DFT results

Calculations on Y2Ni2O7 (Fd-3m, #227) with r²SCAN yield a bulk modulus of 207 GPa. Calculations on a (001)-oriented NaCu4Zn5Sn2 surface (P4/mbm, #127) with r²SCAN yield an electron work function of 3.84 eV. Calculations on CsVTeO6 (Ima2) with r²SCAN yield a formation energy per atom of -1.89 eV atom⁻¹. Calculations on Si9C9F (P-3m1, #164) with r2SCAN+rVV10 yield a V/N of 10.5 Å^3/atom. With r²SCAN, we obtain for Hf2Co17 (R-3m, #166) a V/N of 11.9 Å^3/atom. Calculations on a (10-13)-oriented Ti5N4 surface (P-3m1, #164) with r²SCAN yield an electron work function of 3.24 eV. Calculations on BaBeNH3 (Pnma, #62) with r²SCAN yield a calculated min. direct gap of 2.20 eV. Calculations on ZrTaGa4 (Pmmm, #47) with r²SCAN yield a formation energy per atom of -0.39 eV atom⁻¹. With RPBE, we obtain for Zr2Ru9AlC3 (Pmmm, #47) a DFT-RPBE adsorption energy E_ads of N of -1.21 eV. With HSEsol, we obtain for YInNHS2 (R-3m, #166) a total magnetic moment per atom of 0.00 Bohr magnetons per atom. Calculations on ScWMo2 (P4/nmm, #129) with r²SCAN yield a formation energy per atom of 0.01 eV atom⁻¹. With r²SCAN, we obtain for Li2SrCaAl6N8 (P4_2/m, #84) an optical dielectric constant calculated with r2SCAN of 4.59. Calculations on CuMg31Ti7NbN32 (P1, #1) with r2SCANh yield a calculated energy gap including spin-orbit interaction of 1.66 eV and an energy relative to competing phases of 60 meV atom⁻¹. With r2SCAN+rVV10, we obtain for NaSbTe2 (Fd-3m) a formation energy per atom of -0.53 eV atom⁻¹. Calculations on KPb2BiSe2S2 (R-3m) with r²SCAN yield a crystal density of 6.35 g cm⁻³, an energy relative to competing phases of 6 meV atom⁻¹ and an atomisation energy per atom of 3.26 eV atom⁻¹. With r2SCAN+U, we obtain for iron(III) vanadate (FeVO4) (Cmcm, #63) a V/N of 11.9 Å^3/atom. As measured, it has a volume of 11.86 Å³/atom (diffraction). With r²SCAN, we obtain for Cs2Cu2TiGeO6 (P21/m) a total magnetic moment per atom of 0.00 Bohr magnetons per atom. Calculations on BaAc6Sb4Te2Se (I4/mmm, #139) with GGA-PBEsol yield a V/N of 36.7 Å^3/atom. Calculations on Ni3GeB (Im-3, #204) with r²SCAN yield a V/N of 11.0 Å^3/atom. With r²SCAN, we obtain for BaZr6Pb (Cmcm) a calculated E_g of 0.00 eV. Calculations on Li2HfVO4 (I-4m2) with r2SCAN+U yield a bulk modulus of 137 GPa. With r²SCAN, we obtain for Fe9Ge2As (P6_3/mmc, #194) a maximum local moment m_max of 2.74 μB, a magnetic polarization J of 1.85 T, an unsigned degree of spin polarisation at E_F of 24 % and an energy advantage of parallel spin alignment over the best alternative arrangement of 65 meV per magnetic atom. With r²SCAN, we obtain for Mg2Ni3Cu (R-3m, #166) a bulk modulus of 129 GPa. Calculations on Y3AlO6 (Pnma, #62) with HSE yield a formation energy per atom of -3.55 eV atom⁻¹.